DFT results

crystal & space group & case & theory & remark & result & observed \\
\hline
Nb5V2 & R-3m & - & LDA & - & volume 16 Å³ per atom & - \\
BaNiCl6 & R-3m & at 2 GPa & PBEsol & - & reflectance at 589 nm 22.91 %; refractive index at 589 nm 1.467; extinction coefficient at 589 nm 1.235; refractive index at 193 nm 2.242; extinction coefficient at 193 nm 0.396 & - \\
MnNi4 & I4/m & - & LDA & doubtful & volume 10 Å³ per atom & - \\
MnS2 & Fmm2 & - & HSE06+D3(BJ) & - & calculated band gap 0.0 eV & MnS2 (Pa-3): band gap 2.0 eV (approximate value quoted from Zhou et al.) \\